SrCu2Si (Pmmn) | r2SCAN | bulk modulus 66 GPa
Ca5Ir19Si12 (P-62m) | r2SCAN | calculated band gap with spin-orbit coupling 0.00 eV
HgPuSnCl6 (P312) | r2SCAN+rVV10 | electron mass (in the ab plane) 4.0 m_e | electron mass (along c) 2.0 m_e
Zr2Au2Zn15 (R-3m) | r2SCAN | mean Bader basin volume (Zr) 16.5 Å³ | mean Bader basin volume (Au) 21.0 Å³ | mean Bader basin volume (Zn) 14.1 Å³
C6H10S (C2/c) | r2SCAN+rVV10 | mean electron effective mass 1.20 m_e
K2AuBi (Cmcm) | r2SCAN+rVV10 | mean electron effective mass 0.36 m_e
CaTh(BO3)2 (R-3) | r2SCAN | energy above hull 54 meV/atom | cohesive energy 7.00 eV/atom | density 5.07 g/cm³ | formation energy with spin-orbit coupling -3.259 eV/atom
KPu3Cl8 (Pm-3m) | r2SCAN+rVV10 | states at Fermi level with spin-orbit coupling 1.08 per eV per atom
Rb2CaH4 (I4/mmm) | r2SCAN | field gradient Vzz (Rb) -1.21 ×10²¹ V/m² | field gradient's asymmetry (Rb) 0.00 | quadrupole coupling size (Rb) 3.91 MHz | highest NQR line (Rb) 1.96 MHz | field gradient Vzz (Ca) -0.127 ×10²¹ V/m² | field gradient's asymmetry (Ca) 0.00
CsKSnTeSe2 (P-1) | r2SCAN+rVV10 | electrons per atom (filled shells, Sn 5p) 2.2 | electrons per atom (filled shells, Te 5s) 1.8 | band centre from the valence band top (filled shells, Te 5s) -10.34 eV | electrons per atom (filled shells, Te 5p) 4.5 | band centre from the valence band top (filled shells, Te 5p) -1.68 eV | electrons per atom (filled shells, Se 4p) 4.9
B3N3H3Br3 (Pnma) | r2SCAN+rVV10 | volume 16.1 Å³/atom; vs measured: volume = 16.56 Å³/atom (123 K, diffraction)
Sr2YMoO6 (C2/m) | r2SCAN+U | bulk over shear modulus 2.36 | longitudinal sound speed 6.50 km/s | transverse sound speed 3.38 km/s | mean sound speed 3.78 km/s | Debye temperature 468 K | minimum lattice thermal conductivity 1.3 W/(m K)
ScSn2 (I41/amd) | r2SCAN | bulk modulus 69 GPa
KPdAsS4 (I4/mcm) | HSE06 | calculated least direct gap 2.75 eV | calculated band gap with spin-orbit coupling 2.48 eV
Tl2ReF7 (C2/c) | r2SCAN | Curie Weiss temperature 0.97 K
Ti2Rh9Sn (P4/mmm) | r2SCAN | unscreened plasma energy of free electrons 4.52 eV | least unscreened plasma energy over polarisations 3.52 eV | lowest plasmon 21.67 eV | plasmonic quality −ε1/ε2 at 633 nm 0.18 | sunlight absorbed by an opaque piece 32 % | daylight through a 10 nm film 11 %